Simulation summary

According to HSEsol, cubic K3Sb (external pressure of 1 GPa) (remark: doubtful: the step to a band edge, which was taken from another method's bands, may not hold here) has a calculated band gap of 1.75 eV. In experiments on K3Sb (cubic, Fm-3m), the band gap is 1.4 eV (p-type).

According to HSE06@PBE, InB2P3 (space group #146) ((11-20) biaxial strain, ε = +1%) has a calculated band gap of 1.06 eV.

According to vdW-DF-C09, Al8As7Sb (space group #6) ((001) biaxial strain, ε = -1%) has a calculated band gap of 1.29 eV.

At the LDA+U level, PbTiO3 (space group #140) shows a calculated band gap of 1.93 eV.

At the HSE06@PBE level, NaLiTaNbO6 (space group #146) shows a calculated band gap of 5.05 eV.

According to r2SCAN, SnGeSi2O8 (space group #44) ((010) biaxial strain, ε∥ = +2%, ε⊥ = 0) has a calculated band gap of 2.76 eV.

According to PBE+D3(BJ), MgCuO2 (space group #99) has a calculated band gap of 0.00 eV.

According to HSE06, Al2NP (space group #115) has a calculated band gap of 2.18 eV.

At the GW (G0W0@PBE) level, CsBa2AsCl2 (space group #187) shows a calculated band gap of 1.77 eV.

At the PBEsol+D3(BJ) level, Ga6SbAs5 (space group #156) shows a calculated band gap of 0.00 eV.

According to PBEsol, Pb2SSe (space group P4/mmm) (remark: doubtful: the gap is so narrow that the bands may be crossed or inverted) has a calculated band gap of 0.08 eV. Measurements on PbS0.5Se0.5 (alloy, Fm-3m) find a band gap of 0.33 eV (300 K).

According to PBE, In3Ga4As3Sb4 (space group #160) has a calculated band gap of 0.00 eV.

At the HSE06 level, BaYbPI (space group #160) (remark: 4f levels left out) shows a calculated band gap of 2.14 eV.

According to PBE, a sheet of In2Ga2SSe3 (+1.5% biaxial strain in its plane) has a calculated band gap of 1.55 eV.

According to B3LYP, KAg2PS4 (space group #121) ((100) biaxial strain, ε = +2%) has a calculated band gap of 2.67 eV. In experiments on unstrained KAg2PS4 (I-42m), the optical gap is 2.92 eV (at an unstated temperature, from a Tauc plot).

At the PBE level, M'-LuTaO4 shows a calculated band gap of 4.10 eV.